Calculated properties

Sn3C2Ge in P63mc by r²SCAN -> D(E) averaged from about 0.4 eV below to about 0.4 eV above E_F 0.193 states/eV per atom
W2Mo2BP in P21, +1.5% uniaxial strain along [100] by optB86b-vdW -> D(E) averaged from about 0.4 eV below to about 0.4 eV above E_F 0.561 states/eV per atom
CdI2-type ferrous bromide, +2% strain applied along the [11-20] axis by HSE06 -> highest spin moment of any atom 3.630 μ_B; vs measured: unstrained FeBr2 (P-3m1): ordered moment = 4.2 μB (for Fe, 4.2 K)
Re2S2SeTe, nanosheet by LDA (remark: doubtful) -> electron work function 3.93 eV
β′-ZnAg in Pm-3m by RPBE -> bulk modulus B 77 GPa
La2PtAu in Amm2 by AM05 -> volume 25.5 A^3/atom
NiPO3 in R3m by CHGNet 0.3.0 (machine-learned potential) (remark: doubtful: it relaxed to a cell whose proportions differ from the given one's by over 8%) -> second-order elastic constant C11 60.78 GPa, second-order elastic constant C12 61.09 GPa, second-order elastic constant C13 24.96 GPa, second-order elastic constant C33 42.41 GPa, second-order elastic constant C44 -17.40 GPa, ω_max(Γ) of the simulation cell 946.6 cm^-1
Al2Te3 in P-3m1, +2.4% uniaxial strain along [11-20] by PBE+D3(BJ) -> unit-cell parameter a 3.982 Å, cell parameter along the c axis 9.605 Å, D_calc 5.415 g/cc, ⟨d_NN⟩ 2.730 Å, distance from aluminum to the closest atom in its first coordination shell 2.682 Å, first-shell Al bond distance (max.) 2.981 Å; vs measured: unstrained Al2Te3 (hexagonal): density = 4.5 g/cm³ (298 K)
FeTe in Fm-3m by CHGNet 0.3.0 (machine-learned potential) (remark: not the ground state) -> volume 18.9 A^3/atom; vs measured: FeTe (P63/mmc): volume = 17.67 Å³/atom (diffraction)
HfZrTi2O8 in Amm2 by PBEsol -> volume 10.3 A^3/atom
ZnB4Sn in Pmmm by PET-MAD-S 1.6 (machine-learned potential) (remark: doubtful: it relaxed to a cell whose proportions differ from the given one's by over 8%) -> softest optical mode frequency at q = 0 (negative if unstable) -54.06 cm^-1
Li2BiAsF12 in P-1, +0.5% strain applied along the [001] axis by PBE -> volume 13.9 A^3/atom
LiSbO2 in P4mm by HSE06@PBE (remark: doubtful: the step to a band edge, which was taken from another method's bands, may not hold here) -> computed minimum vertical band gap 2.132 eV
Al2HgSn in Cm by PBE (remark: doubtful) -> avg. Fermi velocity v_F 10.12 10⁵ m/s
B2 CaCd in Pm-3m by LDA -> D(E) averaged from about 0.2 eV below to about 0.2 eV above E_F 0.649 states/eV per atom, avg. Fermi velocity v_F 6.877 10⁵ m/s
ZrSiN2O in Cc by SevenNet-0+D3(BJ) (machine-learned potential) (remark: without LO-TO splitting) -> maximum zone-center phonon frequency (no LO-TO splitting) 989 cm^-1